First-principles data

HoAl3 (P6_3/mmc) was studied in PBE, where its ΔE_f equals -0.42 eV per atom.
Within r2SCAN, germanium tetrafluoride (GeF4) (I4/mmm) (spin-unpolarized) is found to have a mean atomic volume of 11.8 Å³/atom. As measured, GeF4 (I-43m) has a volume of 16.50 Å³/atom (diffraction).
Within r²SCAN+rVV10, KNbOI4 (C2) is found to have a net spin moment of 0.00 μB/atom.
Within r2SCAN, Rb3Sr2Pd10Tl5 (C2/m) is found to have a ΔE_f of -0.31 eV per atom.
Within r2SCAN, Cu3MnSe2S2 (Cmm2) is found to have a crystal density of 4.66 g cm⁻³, an energy above the convex hull of competing phases of 45 meV atom⁻¹ and a cohesive energy of 3.65 eV per atom.
KAuCl2 (I4/mcm) was studied in r2SCAN, where its crystal density equals 4.53 g cm⁻³, its energy above the convex hull of competing phases equals 36 meV atom⁻¹ and its cohesive energy equals 2.99 eV per atom.
Within r2SCAN, Na3NiCo2O6 (C2/m) (remark: the magnetic order is undecided) is found to have a maximum magnetic moment on an individual atom of 0.92 Bohr magnetons, a saturation magnetization of 0.00 T and an E(lowest non-FM order) − E(FM) of 0.0 meV per magnetic atom.
Mn2(CO3)(SeO3) (Pmc2_1) was studied in r²SCANh, where its band gap calculated with the r2SCANh hybrid functional equals 4.54 eV and its offset of the lowest direct bandgap above the fundamental bandgap with the r2SCANh hybrid functional equals 0.12 eV.
NaSrGdCl6 (P3) was studied in r²SCAN+rVV10, where its ΔE_f equals -2.65 eV per atom.
Within r2SCAN, KMnSb (P4/nmm) is found to have a mean atomic volume of 29.6 Å³/atom. In the lab, it shows a volume of 29.00 Å³/atom (diffraction).
Na2TeI6 (R-3) was studied in HSE06, where its calculated smallest valence-to-conduction band separation at the same k-point equals 2.60 eV.
Cr2ReO6 (P42/mnm) was studied in r²SCAN+rVV10, where its crystal density equals 7.03 g cm⁻³, its energy above the convex hull of competing phases equals -3 meV atom⁻¹ and its cohesive energy equals 5.80 eV per atom.